Simulation summary

## SnSi3C (C2/m)
PBE results
remark: doubtful
near-Fermi-level density of states (DOS, window half-width ≈ 0.2 eV): 0.321 states/eV per atom

## IrCo2PtSi4 (Pm, No. 6)
PBE results
near-Fermi-level density of states (DOS, window half-width ≈ 0.2 eV): 0.284 states/eV per atom

## NiCuAl4 (P4/mmm, No. 123)
PBEsol results
remark: doubtful: the k-mesh, or the interpolation on it, may be too coarse
near-Fermi-level density of states (DOS, window half-width ≈ 0.2 eV): 0.338 states/eV per atom

## RbC8 (P6/mmm, No. 191), +3% biaxial strain in the (0001) plane, other dimensions held
PBEsol results
near-Fermi-level density of states (DOS, window half-width ≈ 0.2 eV): 0.233 states/eV per atom
strain energy Es: 45.93 meV per atom
average in-plane stress (tensile positive): 17.66 GPa

## Fe2Co3Ag3 (P4mm, No. 99), +1.5% uniaxial strain along [001]
PBEsol results
near-Fermi-level density of states (DOS, window half-width ≈ 0.2 eV): 0.785 states/eV per atom
largest single-site spin moment (m_max): 2.828 μB

## Co3Au (Pm-3m, No. 221), +1.5% uniaxial strain along [111]
PBEsol results
near-Fermi-level density of states (DOS, window half-width ≈ 0.2 eV): 1.062 states/eV per atom
Fermi-surface average of vF: 3.337 10⁵ m/s
spin polarization near EF: -74.63 %
largest single-site spin moment (m_max): 1.794 μB
strain energy Es: 2.912 meV per atom
applied uniaxial stress (σ > 0 for tension): 5.072 GPa

## SrNb2C2 (P2/m, No. 10)
r2SCAN results
near-Fermi-level density of states (DOS, window half-width ≈ 0.2 eV): 0.458 states/eV per atom

## Co2AgCu2 (R-3m, No. 166), +1.2% biaxial strain in the (0001) plane
PBE results
near-Fermi-level density of states (DOS, window half-width ≈ 0.2 eV): 0.592 states/eV per atom
spin polarization near EF: -48.22 %
largest single-site spin moment (m_max): 1.707 μB
strain energy Es: 3.263 meV per atom
average in-plane stress (tensile positive): 3.395 GPa

## MnFeB8 (P2/m, No. 10)
r2SCAN results
remark: doubtful
near-Fermi-level density of states (DOS, window half-width ≈ 0.2 eV): 0.158 states/eV per atom
spin polarization near EF: -26.18 %

## Nb2S5 (I4/mmm, No. 139)
PBE results
near-Fermi-level density of states (DOS, window half-width ≈ 0.2 eV): 0.453 states/eV per atom

## fcc Sb
r2SCAN results
near-Fermi-level density of states (DOS, window half-width ≈ 0.2 eV): 0.687 states/eV per atom
Fermi-surface average of vF: 14.10 10⁵ m/s

## La2FeAlO6 (P4/mmm), at 5 GPa
PBE results
near-Fermi-level density of states (DOS, window half-width ≈ 0.2 eV): 0.256 states/eV per atom
spin polarization near EF: -57.20 %

## AlNi (P4/mmm, No. 123), on the lattice of AlCu
r2SCAN results
near-Fermi-level density of states (DOS, window half-width ≈ 0.2 eV): 0.491 states/eV per atom
Fermi-surface average of vF: 6.417 10⁵ m/s
shear modulus (VRH average): 55.16 GPa
polycrystalline Young's modulus (Hill): 141.8 GPa
c11: 182.1 GPa
c12: 69.53 GPa
measured: unstrained AlNi (Pm-3m): shear modulus 71.5 GPa (polycrystal, 295 K); unstrained AlNi (B2, Pm-3m): Young's modulus 206 GPa

## TiTaSi4 (F222, No. 22), +3% uniaxial strain along [100]
PBEsol results
near-Fermi-level density of states (DOS, window half-width ≈ 0.2 eV): 0.249 states/eV per atom
strain energy Es: 13.22 meV per atom
applied uniaxial stress (σ > 0 for tension): 9.762 GPa

## Si5C3Ge2 (P3m1, No. 156)
PBEsol results
near-Fermi-level density of states (DOS, window half-width ≈ 0.2 eV): 0.222 states/eV per atom

## Ti4GaC2Bi (P-6m2, No. 187), +1.5% uniaxial strain along [0001]
RPBE results
near-Fermi-level density of states (DOS, window half-width ≈ 0.2 eV): 0.501 states/eV per atom
strain energy Es: 1.441 meV per atom
applied uniaxial stress (σ > 0 for tension): 2.588 GPa

## Bi-II
r2SCAN results
near-Fermi-level density of states (DOS, window half-width ≈ 0.2 eV): 0.515 states/eV per atom

## ordered W0.75Mo0.25 (P2/m, No. 10), +1.5% uniaxial strain along [100]
PBEsol results
near-Fermi-level density of states (DOS, window half-width ≈ 0.2 eV): 0.493 states/eV per atom
applied uniaxial stress (σ > 0 for tension): 5.292 GPa

## body-centered cubic Ta
PBE+SOC results
near-Fermi-level density of states (DOS, window half-width ≈ 0.2 eV): 1.407 states/eV per atom
Fermi-surface average of vF: 5.716 10⁵ m/s

## TaMoS2Se2, sheet, +2% biaxial strain in its plane
r2SCAN results
near-Fermi-level density of states (DOS, window half-width ≈ 0.2 eV): 0.344 states/eV per atom

## Cd4As2S (P3m1, No. 156), -2% biaxial strain in the (0001) plane
PBEsol results
near-Fermi-level density of states (DOS, window half-width ≈ 0.2 eV): 0.113 states/eV per atom
strain energy Es: 8.139 meV per atom
average in-plane stress (tensile positive): -2.069 GPa

## Te (Pm-3m, No. 221)
LDA+SOC results
near-Fermi-level density of states (DOS, window half-width ≈ 0.2 eV): 0.566 states/eV per atom

## Li2AuZnCd4 (R3m, No. 160)
PBE results
near-Fermi-level density of states (DOS, window half-width ≈ 0.2 eV): 0.282 states/eV per atom

## CuO (P42/mmc, No. 131), +3% biaxial strain in the (001) plane
vdW-DF-cx results
near-Fermi-level density of states (DOS, window half-width ≈ 0.2 eV): 0.527 states/eV per atom
Fermi-surface average of vF: 3.155 10⁵ m/s
strain energy Es: 10.26 meV per atom
average in-plane stress (tensile positive): 5.237 GPa

## FeCo2PdNi4 (P-4m2, No. 115)
LDA (VWN) results
near-Fermi-level density of states (DOS, window half-width ≈ 0.2 eV): 1.137 states/eV per atom
spin polarization near EF: -66.99 %
largest single-site spin moment (m_max): 2.609 μB

## W4Nb3 (C2/m), on the lattice of W4Mo3
PBEsol results
near-Fermi-level density of states (DOS, window half-width ≈ 0.2 eV): 0.465 states/eV per atom

## Sn4C3Ge (P3m1, No. 156)
LDA results
near-Fermi-level density of states (DOS, window half-width ≈ 0.2 eV): 0.264 states/eV per atom

## Li4Rh2HgPb (R3m), on the lattice of Li4Rh2ZnPb
PBE results
near-Fermi-level density of states (DOS, window half-width ≈ 0.2 eV): 0.343 states/eV per atom

## PtNiGeSi (Pm), +3% biaxial strain in the (100) plane
r2SCAN+rVV10 results
near-Fermi-level density of states (DOS, window half-width ≈ 0.2 eV): 0.289 states/eV per atom

## WReSe4 (P-6m2)
r2SCAN results
near-Fermi-level density of states (DOS, window half-width ≈ 0.2 eV): 0.548 states/eV per atom

## AgAl (P-6m2, No. 187), -0.8% biaxial strain in the (0001) plane
PW91 results
near-Fermi-level density of states (DOS, window half-width ≈ 0.2 eV): 0.259 states/eV per atom
Fermi-surface average of vF: 10.16 10⁵ m/s
strain energy Es: 0.544 meV per atom
average in-plane stress (tensile positive): -0.914 GPa

## ordered Zn0.8Cd0.2Se0.2Te0.8 (P4mm, No. 99)
PBE results
near-Fermi-level density of states (DOS, window half-width ≈ 0.2 eV): 0.351 states/eV per atom